Computed values

HfFeSi [Pnma]
functional: DFT (PBEsol)
bulk modulus: 198 GPa

TaW2 [I4/mmm]
functional: DFT (PBEsol)
bulk modulus: 285 GPa

cesium hexaiodostannate double perovskite
functional: PET-MAD-S 1.6 (machine-learned potential)
bulk modulus: 10 GPa

In3P2N [I-4m2]
functional: PET-OMAD-S (machine-learned potential)
bulk modulus: 82 GPa

Zr2HfCN2 [I4/mmm]
functional: PET-OMAD-S (machine-learned potential)
bulk modulus: 237 GPa

IrCuAl3 [P3m1]
functional: PET-OMat-S (machine-learned potential)
bulk modulus: 132 GPa

ordered AlAs0.5Sb0.5 [P-4m2]
functional: PET-OMat-S (machine-learned potential)
bulk modulus: 57 GPa

TaSiN2 [P3m1]
functional: DFT (PBEsol)
bulk modulus: 258 GPa

NiCu2Al3 [P4/mmm]
functional: DFT (PBEsol)
bulk modulus: 144 GPa

HfSiS [P4/nmm]
functional: PET-OMAD-S (machine-learned potential)
bulk modulus: 136 GPa

CsCl-type HfOs
functional: PET-MAD-S 1.6 (machine-learned potential)
bulk modulus: 201 GPa

Hf4C3N [Pm-3m]
functional: DFT (PBEsol)
bulk modulus: 266 GPa

CaMg2Bi2 [P-3m1], at 1 GPa
functional: DFT (PBEsol)
bulk modulus: 42 GPa
experiment: CaMg2Bi2 (P-3m1) at ambient pressure: bulk modulus 36 GPa (resonant ultrasound spectroscopy)

B2 IrAl
functional: RPBE
bulk modulus: 227 GPa

CuAlTe2 [I-42d]
functional: PET-OMAD-S (machine-learned potential)
bulk modulus: 56 GPa

CaMg2SbAs [P-3m1], 2 + 2 superlattice
functional: PET-OMAD-S (machine-learned potential)
bulk modulus: 44 GPa